| Formula | Space group | System | Functional | Remark | Result | measured |
|---|---|---|---|---|---|---|
| Pb4V2O4(Se2O5)(SeO3)4 | Fdd2 | - | revPBE | it relaxed far from the starting structure | formation energy -1.1 eV per atom | - |
| SrSeO4 | P21/c | on the r2SCAN structure | G₀W₀@r2SCAN | - | computed least direct gap 7.43 eV | - |
| pretulite (scandium phosphate) | - | - | vdW-DF-cx | without LO-TO splitting | highest zone-center phonon frequency 1056 cm⁻¹ | - |
| monoclinic InNbO6Sr2 | P21/c, monoclinic | - | LDA | - | formation energy -3.0 eV per atom | - |
| tetragonal barium manganese arsenide | I4/mmm, tetragonal | - | HSE06 | - | lattice constant a 4.219 Å; lattice constant c 13.568 Å | a = 4.168, c = 13.468 Å (tetragonal ThCr2Si2-type, 300 K, neutron powder diffraction) |
| pyrite iron(II) disulfide | - | - | vdW-DF2 | - | computed band gap 0.7 eV | - |
| tetragonal trimanganese tetraoxide | I41/amd, tetragonal | - | HSEsol | in its own antiferromagnetic order | net magnetic moment 0.0 μB per atom | saturation moment per atom = 0.2643 μB (spinel, single crystal, magnetometry) |
| c-Zr3N4 | I-43d | - | PBE0 | - | formation energy -1.6 eV per atom | - |
| trigonal iron(II) bromide | P-3m1, trigonal | - | r2SCANh | - | spin moment of Fe 3.62 μB | ordered moment = 4.4 μB (CdI2 type, for Fe, extrapolated to 0 K) |
| orthorhombic MgSe4SnSr | Fdd2, orthorhombic | structure from r2SCAN with the rVV10 vdW correction | r2SCAN0 | - | computed least direct gap 3.80 eV | - |
| defect chalcopyrite zinc gallium selenide | - | based on the r2SCAN crystal structure | DD-r2SCANH with spin-orbit coupling | - | computed band gap 2.7 eV | band gap = 2.2 eV (defect chalcopyrite, 298 K, approximate) |
| triclinic Ag6Mo10O33 | P-1, triclinic | - | r2SCAN+D3 | - | lattice constant a 7.506 Å; lattice constant b 8.119 Å; lattice constant c 11.222 Å; cell angle α 83.21 degrees; cell angle β 77.37 degrees; cell angle γ 74.42 degrees | - |
| forsterite (magnesium orthosilicate) | - | - | optB88-vdW | - | lattice constant a 10.239 Å; lattice constant b 6.007 Å; lattice constant c 4.785 Å | a = 10.194 Å (single crystal, 296 K, back-reflection Weissenberg X-ray, on the paper's own axes) |
| zinc-blende GaSb | F-43m | - | SCAN | - | lattice constant a 6.119 Å | a = 6.096 Å (300 K) |
| bcc iron | Im-3m, cubic | - | optB86b-vdW | - | net magnetic moment 2.2 μB per atom | saturation moment per atom = 2.219 μB (0 K) |
| cobalt triphosphide skutterudite | - | - | PBE0 | - | computed band gap 0.7 eV | band gap = 0.43 eV (skutterudite, 298 K) |